{"compound": "MgRb2IBr3", "space_group": "No. 71", "system": "at 3 GPa", "method": "HSE06", "computed direct gap Eg,dir [eV]": 5.123}
{"compound": "Mn2MgC", "space_group": "No. 160", "method": "r2SCAN+rVV10", "formation enthalpy [eV/atom]": -0.06}
{"compound": "ZrTa2Fe3", "space_group": "P4/mmm", "system": "spins alternating (100) planes", "method": "LDA", "remark": "doubtful: it includes the strain energy of another functional's geometry", "energy relative to the ferromagnetically initialized state [meV per Fe atom]": 7.27}
{"compound": "Fe4Pt3", "space_group": "No. 146", "method": "PBEsol", "average volume per atom [A^3/atom]": 13.2}
{"compound": "CrTa2Ge3C6", "space_group": "No. 156", "system": "in the Ta2TiGe3C6 lattice", "method": "r2SCAN", "total magnetic moment per atom [μB per atom]": 0.21}
{"compound": "CrPbZnMgO6", "space_group": "No. 146", "method": "HLE17", "mh* (harmonic average over directions) [m_0]": 1.456}
{"compound": "V2CoS6", "space_group": "No. 12", "method": "vdW-DF2", "electronic density of states near the Fermi level (within about 0.2 eV) [states/eV per atom]": 0.737}
{"compound": "Sc4SnTe7", "space_group": "No. 164", "method": "vdW-DF2", "conduction-band effective mass [m_0]": 1.04}
{"compound": "ZnNiY2O6", "space_group": "No. 148", "method": "MACE-MPA-0 (machine-learned potential)", "average volume per atom [A^3/atom]": 11.1}
{"compound": "Ge2SnSiO8", "space_group": "No. 47", "system": "+2% uniaxial strain parallel to [001]", "method": "PBEsol", "average volume per atom [A^3/atom]": 9.9}
{"compound": "Pd2SSe", "space_group": "No. 115", "method": "LAK", "electronic density of states near the Fermi level (within about 0.2 eV) [states/eV per atom]": 0.195, "average band velocity magnitude at EF [10⁵ m/s]": 1.833}
{"compound": "FeSc3S6", "space_group": "No. 148", "method": "PBEsol", "K0 [GPa]": 81}
{"compound": "Sn3Si2", "space_group": "No. 166", "system": "+1% (0001) biaxial strain", "method": "r2SCAN", "average volume per atom [A^3/atom]": 29.2}
{"compound": "GaTaTiC", "space_group": "No. 164", "method": "PET-MAD-S 1.6 (machine-learned potential)", "lowest zone-center optical phonon frequency (negative if imaginary) [1/cm]": 73.98}
{"compound": "dimanganese boride", "space_group": "No. 140", "method": "r2SCAN", "electronic density of states near the Fermi level (within about 0.2 eV) [states/eV per atom]": 0.782}
{"compound": "InPt3", "space_group": "No. 139", "method": "PBEsol", "electronic density of states near the Fermi level (within about 0.2 eV) [states/eV per atom]": 0.886, "average band velocity magnitude at EF [10⁵ m/s]": 3.374, "Voigt–Reuss–Hill shear modulus [GPa]": 56.14, "VRH-averaged elastic modulus E [GPa]": 155.4, "elastic stiffness c11 [GPa]": 276.6, "elastic stiffness c12 [GPa]": 183.4}
{"compound": "V5AlC2", "space_group": "P-6m2", "method": "r2SCAN", "average volume per atom [A^3/atom]": 11.7}
{"compound": "TmAgS2", "space_group": "No. 166", "method": "PBEsol", "total magnetic moment per atom [μB per atom]": 0.46}
{"compound": "GaRuV", "space_group": "No. 194", "method": "PET-OMat-S (machine-learned potential)", "formation enthalpy [eV/atom]": -0.24}
{"compound": "AlIn2P3", "space_group": "No. 12", "system": "+0.75% (001) biaxial strain", "method": "r2SCAN", "a-axis length [Å]": 6.165, "b lattice parameter [Å]": 4.519, "unit-cell parameter c [Å]": 8.679, "density ρ [g/cm3]": 4.841, "average distance from each atom to its closest neighbor [Å]": 2.516, "shortest bond length from P to its first coordination sphere [Å]": 2.283}
{"compound": "Ta5TiNb2", "space_group": "No. 44", "method": "BEEF-vdW", "electronic density of states near the Fermi level (within about 0.2 eV) [states/eV per atom]": 1.428}
{"compound": "Sc3AsSeS", "space_group": "Imm2", "system": "-0.5% biaxial strain in the (001) plane", "method": "SevenNet-0 (machine-learned potential)", "ΔE vs. the undeformed cell [meV/atom]": 0.371, "mean in-plane stress σ∥ (positive = tensile) [GPa]": -0.609}
{"compound": "In2Au4Sr", "space_group": "No. 139", "method": "HSE06", "electronic density of states near the Fermi level (within about 0.2 eV) [states/eV per atom]": 0.263}
{"compound": "CaTiN2", "space_group": "I41/amd", "method": "r2SCAN", "average volume per atom [A^3/atom]": 11.8, "experiment": "CaTiN2 (Pmmn): volume 13.41 Å³/atom (293 K, diffraction)"}